Compound; Symmetry; Case; Method; Remark; Result; expt.
cubic ordered Mg0.5Cd0.5In2O4; F-43m; -; DFT-r2SCAN; -; V/N 13.4 Å3/atom; -
trigonal In2AlP2As(11-20) slab; P3m1; 10.4 Å film; DFT-PBE; -; surface energy σ 0.61 J m⁻²; -
B2 W0.5Mo0.5(110) slab; -; 4.4 Å film; DFT-r2SCAN; -; "mean nearest-neighbor separation 2.578 Å; film thickness (nucleus to nucleus) 2.144 Å; smallest interatomic separation 2.578 Å"; -
Ga2PAs; R3m; (11-20) surface, 3.9 Å film; DFT (LDA); -; surface energy σ 0.71 J m⁻²; -
monoclinic Rb2TeSe4; C2/m; Nb_Te, 25% Nb; DFT-r2SCAN; -; "total spin moment ms of the cell 1 μ_B; maximum spin magnetic moment on a single atom 0.747 μ_B"; -
rock-salt YN; -; -; DFT-HSE06; -; calculated minimum direct energy gap 1.598 eV; smallest direct gap = 1.45 eV (powder, optical absorption edge)
hexagonal Ta2NbN3; P-62c; -; DFT (LDA); doubtful: it includes the strain energy of another functional's geometry; enthalpy of formation -1.77 eV atom⁻¹; -
rhombohedral ordered YSc0.5In0.5N2(11-20) slab; R-3m; 5.0 Å film; PET-OMAD-S (machine-learned potential); -; surface energy σ 2.34 J m⁻²; -
tetragonal HfN; I4/mmm; under +0.75% of biaxial strain in the (001) plane; DFT-r2SCAN; -; N(E) within ~0.4 eV of EF 0.295 states/eV per atom; -
trigonal Ta2Nb2CN3; P3m1; Va_Ta^× (next to 3 C and 3 N), 32-atom cell, from the pure elements; DFT-r2SCAN; -; ΔEf 3.96 eV; -
SrAg2; -; (110) film, about 8 Å thick, with Al for the outermost Ag; DFT-PBE; doubtful; N(E) within ~0.2 eV of EF 0.549 states/eV per atom; -
trigonal HfZrTiN3; P3m1; Ti_Hf^×, 24-atom cell; DFT-r2SCAN; -; "average outward displacement of the defect's nearest neighbors -0.018 Å; maximum atomic displacement in the host lattice 0.065 Å"; -
Eu4Se3S; Pm-3m; -; DFT-PBE; -; maximum spin magnetic moment on a single atom 7.035 μ_B; -
Na3Bi; Fm-3m; (110) surface, 13.4 Å film; DFT-PBEsol; -; "mean nearest-neighbor separation 3.198 Å; film thickness (nucleus to nucleus) 11.33 Å; smallest interatomic separation 3.116 Å"; -
trigonal HfSnS4; P3m1; As_S (site 4 of 4), 6.25% As; r2SCAN+rVV10; doubtful; "total spin moment ms of the cell 0.376 μ_B; maximum spin magnetic moment on a single atom 0.109 μ_B"; -
rhombohedral Ca2N(11-20) slab; R-3m; 5.3 Å film; CHGNet 0.3.0 (machine-learned potential); -; surface energy σ 0.60 J m⁻²; -